Simulation summary

Q: What does r2SCAN meta-GGA give for orthorhombic K2PdP2 (Cmcm)?
A: The theoretical smallest valence-to-conduction band separation at the same k-point is 1.22 eV.

Q: What does r2SCAN meta-GGA give for tetragonal Ba2CoH5 (I4mm)?
A: The ρ is 4.60 g/cm^3, the formation energy ΔEcp relative to the most competing phases is 47 meV per atom, the cohesion energy is 3.06 eV per atom and the total density of states (TDOS) at EF is 0.07 per eV per atom.

Task: estimate the DFT (PBE) result for rhombohedral Ce2Pd6Cu11 (R-3m).
Answer: net magnetization 0.08 Bohr magnetons per atom

Task: estimate the r2SCAN meta-GGA result for trigonal BaY2ThO6 (P-3m1).
Answer: ρ 6.93 g/cm^3, formation energy ΔEcp relative to the most competing phases 96 meV per atom and cohesion energy 6.98 eV per atom

Q: What does r2SCAN meta-GGA give for high-temperature V3O5?
A: The ρ is 4.78 g/cm^3, the formation energy ΔEcp relative to the most competing phases is -5 meV per atom, the cohesion energy is 6.20 eV per atom and the total density of states (TDOS) at EF is 0.44 per eV per atom.
Experimentally, V3O5 (low-temperature phase, P2/c) has a density of 4.72 g/cm³ (298 K, calculated from X-ray cell).

Task: estimate the HSE06 hybrid DFT result for cubic CsTl2GaF6 (F-43m).
Answer: theoretical smallest valence-to-conduction band separation at the same k-point 5.33 eV, ρ 6.22 g/cm^3 and formation energy ΔEcp relative to the most competing phases 13 meV per atom

Q: What does r²SCAN+rVV10 give for ullmannite-type IrSbS?
A: The mean atomic volume is 18.5 A^3/atom.
When IrSbS (Pca21) is measured, the volume is 18.23 Å³/atom (diffraction).

Task: estimate the r²SCAN+rVV10, an upper bound result for monoclinic SrBe(OH)4 (C2).
Answer: potential well depth ΔE of the polar state 9.2 meV per atom and polarisation reversal barrier 376.9 meV per atom

Task: estimate the r²SCAN+rVV10 result for Nb4O5Cl8 (C2).
Answer: ρ 3.42 g/cm^3, formation energy ΔEcp relative to the most competing phases 7 meV per atom and cohesion energy 5.22 eV per atom

Task: estimate the PBEsol+U+V (U and V by linear response) result for CoZrF6 (P-1).
Answer: largest atomic magnetic moment from PBEsol+U+V 2.65 μB

Task: estimate the r2SCAN meta-GGA result for trigonal BiMnTaO6 (P312).
Answer: net magnetization 0.00 Bohr magnetons per atom

Task: estimate the HSE06 hybrid DFT result for KLaTe2 (R-3m).
Answer: theoretical band-gap energy 2.20 eV

Q: What does an optimally tuned hybrid (PBE-based) give for KY2CuS4 (Cmcm)?
A: The tuned fraction of short-range exact exchange is 33.8 % and the position variance ⟨r²⟩ − ⟨r⟩² of the tuning Wannier function is 2.20 Å².

Q: What does r2SCAN meta-GGA give for tetragonal Ba2YTaO6?
A: The negative of the energy of reaction with solid silicon is 0.70 eV per Si atom and the first-step mass gain due to Si uptake is 8.1 %.

Q: What does r2SCAN meta-GGA give for cubic HgCo2O4 (Fd-3m)?
A: The shear modulus of elasticity is 51 GPa and the elastic modulus (E) is 141 GPa.

Task: estimate the r2SCAN meta-GGA result for orthorhombic Ca2Co2SiC (Immm).
Answer: ρ 3.91 g/cm^3, cohesion energy 4.64 eV per atom and total density of states (TDOS) at EF 0.25 per eV per atom

Q: What does r²SCAN+rVV10 give for tetragonal Tl2Ag3ScSe4 (P42/nnm)?
A: The mean atomic volume is 25.2 A^3/atom.

Q: What does diffusion Monte Carlo on cohesion (with LDA's fixed nodes, against r²SCAN) give for cubic ordered K0.5Na0.5MgF3 (Fm-3m)?
A: The cohesive energy correction ΔE_coh from diffusion quantum Monte Carlo is -0.02 eV per atom.

Task: estimate the DFT (PBE) result for orthorhombic Rb2LiVSe4 (Fddd).
Answer: theoretical smallest valence-to-conduction band separation at the same k-point 1.18 eV

Task: estimate the r²SCANh result for orthorhombic ZnSnAsP (I212121).
Answer: net magnetization 0.00 Bohr magnetons per atom

Q: What does r2SCAN meta-GGA give for rhombohedral Mn7MoO12 (R3m)?
A: The site magnetic moment (max.) is 4.26 μB, the magnetisation μ0M is 0.00 T, the abs(P(EF)) is 0.0 % and the ferromagnetic stabilization energy relative to the lowest competing magnetic order is -9 meV per magnetic atom.

Q: What does r²SCAN+D4 give for demicheleite-(I) (BiSI)?
A: The ρ is 6.48 g/cm^3 and the formation energy ΔEcp relative to the most competing phases is -15 meV per atom.
Experimentally, it has a density of 6.6 g/cm³ (paraelectric phase I).

Task: estimate the r²SCAN+U result for monoclinic SrMn(PO4)2 (C2/c).
Answer: formation enthalpy -2.62 eV per atom

Q: What does r2SCAN meta-GGA give for orthorhombic AlMoO2(OH)2 (Fdd2)?
A: The net magnetization is 0.00 Bohr magnetons per atom.